Simulation summary

When t-zirconia is calculated with hybrid DFT (HSE06), the density ρ is 6.112 g/cc, the mean distance to the closest neighbouring atom is 2.069 angstrom, the unit cell dimension a is 3.588 angstrom, the c lattice constant is 5.200 angstrom and the Zr–neighbour distance averaged over the 7 closest atoms is 2.204 angstrom. Measurements on it find a density of 6.1 g/cm³ (tetragonal, high-temperature form) and a = 5.11 Å (tetragonal, face-centred fluorite-type cell). When zirconium digermanide (space group Cmcm) is calculated with PET-MAD-S 1.6 (machine-learned potential), the volume is 18.3 A^3/atom. In the lab, it shows a volume of 17.78 Å³/atom (diffraction). When Cr3N (space group P6322) is calculated with hybrid DFT (HSE06), the theoretical band gap E$_{g}$ is 0.00 eV. When Sr$_{3}$CaAg$_{2}$Sb$_{2}$ (space group P-4m2) is calculated with hybrid DFT (HSE06), the density ρ is 5.187 g/cc, the mean distance to the closest neighbouring atom is 3.386 angstrom, the unit cell dimension a is 5.564 angstrom, the c lattice constant is 7.882 angstrom and the Ag–neighbour distance averaged over the 14 closest atoms is 3.635 angstrom. We ran LAK on rutile vanadium dioxide and found that its magnetic moment per atom is 0.33 Bohr magnetons per atom. We ran r2SCAN-L on TiFe$_{2}$Al (space group P4/mmm) and found that its magnetic moment per atom is 0.13 Bohr magnetons per atom. Measurements on TiFe2Al (phase not stated) find a saturation moment per atom of 0.0275 μB (4.2 K). We ran DFT (PBEsol) on Ca$_{6}$S$_{5}$ (space group C2/m) and found that its volume is 24.2 A^3/atom. We ran WC on TiRhCu$_{2}$Ni$_{2}$ (space group Imm2) (superlattice with a 1 + 1 repeat) and found that its volume is 12.1 A^3/atom. When Fe$_{2}$MnPt (space group P-6m2) is calculated with DFT (r2SCAN), the magnetic moment per atom is 2.47 Bohr magnetons per atom. We ran DFT (PBEsol) on CsAlAsH (space group P3m1) and found that its formation energy is -0.44 eV atom⁻¹. We ran DFT (r2SCAN) on Ni$_{2}$Pd$_{2}$Si (space group Cmmm) (superlattice with a 3 + 3 repeat) and found that its formation energy is -0.28 eV atom⁻¹. When V6AlGa (space group Pm-3) (1 + 1 superlattice) is calculated with DFT (PBEsol) (remark: doubtful), the magnetic moment per atom is 0.07 Bohr magnetons per atom.